Computed values

[AM05] Zn8S7Se (P3m1): volume = 20.2 Å³ per atom
[r²SCAN+SOC] tetragonal Ag3Ba2LiY2 (I4mm): volume = 28.9 Å³ per atom
[PBEsol] cubic ordered Al0.75In0.25Se (Pm-3m), +1.6% uniaxial strain along [110]: volume = 21.1 Å³ per atom
[LDA] tetragonal Co2HfSi2 (I4/mmm): volume = 12.6 Å³ per atom
[HISS] orthorhombic PdPtSn6Sr2 (Amm2): volume = 25.9 Å³ per atom
[PBEsol] tetragonal GeMgP2 (P-4m2), -1.5% uniaxial strain along [100]: volume = 21.6 Å³ per atom
[HISS] Zn2OS (I-42d): volume = 15.2 Å³ per atom
[rev-vdW-DF2] ScZrIr2 (Cmmm): volume = 17.2 Å³ per atom
[LDA] tetragonal KS2Tl (I4/mcm): volume = 24.1 Å³ per atom
[r²SCAN+D3(BJ)] scheelite O4ScV: volume = 10.3 Å³ per atom [observed: O4ScV (I41/amd): volume 11.79 Å³/atom (296 K, diffraction)]
[r2SCAN] monoclinic AlKSe2 (C2): volume = 34.3 Å³ per atom
[PBEsol] monoclinic NiO4W (P2/c), -0.75% biaxial strain in the (010) plane (remark: not the ground state): volume = 10.3 Å³ per atom [observed: unstrained NiO4W (P2/c): volume 10.65 Å³/atom (diffraction)]
[vdW-DF-cx] trigonal AlGaNP (P3m1), at 3 GPa: volume = 15.1 Å³ per atom
[PBEsol] orthorhombic Ag4TiY (Cmmm): volume = 18.5 Å³ per atom
[r²SCAN+rVV10] Ti2S3Te (P3m1): volume = 21.6 Å³ per atom
[rigid-ion Morse (force field)] cubic CaO (F-43m): volume = 18.6 Å³ per atom [observed: CaO (Fm-3m): volume 13.91 Å³/atom (diffraction)]
[r²SCAN+rVV10] Sc6Ni2RuIr3 (C2/m): volume = 16.1 Å³ per atom
[r2SCAN] In2GaAlSb2As2 (P1): volume = 28.6 Å³ per atom
[r²SCAN+D3(BJ)] orthorhombic F3HSi (Cmc21), at 6 GPa: volume = 10.4 Å³ per atom
[TM] tetragonal Ni2Si2Zr (I4/mmm), +1.2% biaxial strain in the (001) plane: volume = 13.6 Å³ per atom [observed: unstrained Ni2Si2Zr (I4/mmm): volume 13.61 Å³/atom (diffraction)]
[BLYP] rhombohedral MgN2Ti (R-3m): volume = 10.2 Å³ per atom
[r2SCAN] monoclinic Nb4Pt (C2/m): volume = 17.2 Å³ per atom
[LDA] monoclinic AsIn4N2P (Cm): volume = 20.2 Å³ per atom
[HISS+SOC] trigonal Be2HgTe4Zn (P3m1): volume = 26.7 Å³ per atom